Computed values

We ran PET-OMat-S (machine-learned potential) on NaLaNi₄Si₂ (sodium lanthanum nickel silicide) [P-6m2] and found that its ΔH_f is -0.42 eV per atom.
We ran PBEsol on WVSn₂S₈ (tungsten vanadium tin sulfide) [C2/m] and found that its smallest first-neighbour distance of tin is 2.601 angstrom and its longest Sn bond length in the first coordination shell is 2.635 angstrom.
We ran vdW-DF-cx on BePbSTe [R3m] (uniaxial [11-20] strain of +1.2%) (remark: doubtful) and found that its average DOS within approximately ±0.2 eV of the Fermi level is 0.260 states/eV per atom.
When ordered W₀.₇₅Mo₀.₂₅S₁.₅Se₀.₅ [P3m1] is calculated with HSE06, the calculated smallest direct gap is 1.546 eV.
When ordered ZnS₀.₂₅Se₀.₂₅Te₀.₅ [Amm2] is calculated with PET-MAD-S 1.6+D3(BJ) (machine-learned potential), the compression modulus is 58 GPa.
We ran MS2 on In₆PtGe₂O₉ [Fm-3m] and found that its calculated E_gap is 1.45 eV.
When Pb₂TiSnO₆ (lead titanium tin oxide) [I4mm] (at 3 GPa) is calculated with PBE (remark: doubtful: the cell's symmetry or starting geometry may have kept it from a lower structure), the average volume per atom is 13.9 A^3/atom.
We ran PBEsol on PtPdSi₂ (platinum palladium silicide) [Pmn2₁] (uniaxial [100] strain of -0.5%) and found that its average DOS within approximately ±0.2 eV of the Fermi level is 0.259 states/eV per atom, its E(ε) − E(0) is 0.190 meV per atom and its uniaxial stress (+ tensile, − compressive) is -0.584 GPa.
When PtSSe [P3m1] (uniaxial [1-100] strain of +2%, laterally clamped) is calculated with PBE+D3(BJ), the mean nearest-neighbor separation is 2.461 angstrom, the smallest first-neighbour distance of sulfur is 2.423 angstrom and the longest S bond length in the first coordination shell is 2.453 angstrom.
When GaAsP₂S₆ [R3] (lattice parameters set to GaAsP₂Se₆ values) is calculated with rVV10, the wavenumber of the lowest-lying optical phonon at the Brillouin zone centre (negative if imaginary) is -52.52 cm-1.
When ordered W₀.₅Mo₀.₅N [Cc] (ε_biax = -3% in the (001) plane) is calculated with r2SCAN, the longest N bond length in the first coordination shell is 2.231 angstrom and the strain along the (001) plane normal is 2.265 %.
When FePS₃ [C2/m] ((001) plane strained biaxially by +2.25%, remaining dimensions unchanged) is calculated with rVV10, the largest atomic spin magnetic moment is 3.369 Bohr magnetons, the E(ε) − E(0) is 8.766 meV per atom and the mean biaxial stress (tension positive) is 3.027 GPa. In experiments on unstrained FePS3 (monoclinic layered, C2/m), the ordered moment is 4.52 μB (single crystal, for Fe, 2 K, single-crystal neutron diffraction).
When intermetallic GdAu₃In₃ [Pmmn] is calculated with PBE+U, the lattice parameter a is 4.564 angstrom, the unit-cell edge length b is 7.525 angstrom and the c lattice constant is 9.495 angstrom.
We ran r2SCAN on 33R-SiC [R3m] and found that its ΔH_f is -0.36 eV per atom. Experimentally, SiC (F-43m) has a formation enthalpy of -0.379 eV per atom (give or take 0.033, at 298 K).
We ran PBE on W₃NbS₈ (tungsten niobium sulfide) [P-6m2] (remark: doubtful: it includes the strain energy of another functional's geometry) and found that its ΔH_f is -0.90 eV per atom.
We ran mBJ on ordered Hf₀.₅Zr₀.₅O₂ [P2₁/c] and found that its calculated E_gap is 4.86 eV.
When a 2D sheet of MoS₂ (molybdenum sulfide) (biaxially strained in plane by +2.4%) is calculated with non-SCC DFTB+LJ (tight binding), the calculated smallest direct gap is 1.350 eV.
When BaO₆BrCl [Cc] (ε_biax = +0.8% in the (010) plane) is calculated with MACE-MPA-0+D3(BJ) (machine-learned potential), the average volume per atom is 18.0 A^3/atom.
We ran PBEsol on ordered In₀.₅Ga₀.₅P [R3m] (lattice parameters set to InGaAs₂ values) and found that its wavenumber of the lowest-lying optical phonon at the Brillouin zone centre (negative if imaginary) is 68.76 cm-1.
When D03 Fe3Ga [Fm-3m] (spins ferromagnetic) is calculated with vdW-DF-cx (remark: doubtful: it includes the strain energy of another functional's geometry), the ΔH_f is -0.07 eV per atom.
When ordered Sc₀.₅Ga₀.₅N [P4/mmm] (uniaxial [100] strain of -0.8%) is calculated with PBEsol, the average volume per atom is 10.4 A^3/atom.
We ran PET-OMAD-S+D3(BJ) (machine-learned potential) on InGaNAs [P3m1] and found that its average volume per atom is 18.4 A^3/atom.
We ran LDA+U on a 2D sheet of NiO (nickel oxide) and found that its magnetization M is 0.64 μB/atom.
When KSn₃P₃ (potassium tin phosphide) [Pnma] (uniaxial [010] strain of -3.6%, laterally clamped) is calculated with PBE (remark: doubtful), the electron band mass is 0.35 mₑ.